At the r2SCAN+U level, Ca₄LaO₁₃V₃ (P2₁/m) shows a formation enthalpy of -3.12 eV/atom.

At the r2SCAN level, the (001) surface of HfAs2O5 (Pbcn) shows an ionization potential of 6.13 eV.

According to r2SCAN, Mg2PN3 (Cmc21) has a volume per atom of 10.8 Å³ per atom. In experiments on Mg2PN3 (Cmc21), the volume is 10.87 Å³/atom (diffraction).

According to r2SCAN, Mg₅SSe₃Te (R3̄m) has a theoretical VBM–CBM gap of 1.03 eV.

According to r2SCAN, Pt₅U (F4̄3m) has a formation enthalpy of -0.62 eV/atom.

According to r2SCAN, the (0001) surface of Na₂Nb₃O₆ (P6₃/mcm) (slab: large) has a CO adsorption energy using the regularized-restored SCAN (r²SCAN) functional of -0.41 eV.

According to r2SCAN, the (201̄) surface of H₆MgS₁₆Sc₈ (C2) has an E_surf of 0.50 J/m².

According to r2SCAN, zircon (ZrSiO₄) has a STH binding energy of 0.32 eV and a hole polaron level depth (ε_pol − E_VBM) of 1.27 eV.

According to G0W0@r2SCAN, F₂₄Ga₄Li₆PbZn (P312) has a theoretical G0W0 band gap of 7.87 eV.

At the r2SCAN+rVV10 level, AsCdIZn (Pna2₁) shows a B_0 of 36 GPa.

According to r2SCAN, Al₂FO₅Sb (Pnma) has a formation enthalpy of -2.67 eV/atom.

According to r2SCAN, the (0001) surface of O₆Pb₂Te (P312) has an E_surf of 0.37 J/m².

According to r2SCAN, ε-lutetium sesquisulfide has a theoretical VBM–CBM gap of 2.86 eV. Experiment gives it a band gap of 3.44 eV (295 K, optical absorption edge).

According to r2SCAN, the (101̄) surface of Ba₂Ca₃N₆Si₂ (P1̄) has an E_surf of 0.72 J/m².

According to r2SCAN, MgO₆PdTe (P312) has a formation enthalpy of -1.34 eV/atom.

At the an estimate of Ce³⁺'s light (r2SCAN+U ΔSCF and a learned potential's force constants, scaled to measurement) level, H₂LaNa₃O₂ (I4/mmm) shows an estimated E_em (Ce³⁺, 5d→4f) of 1.95 eV.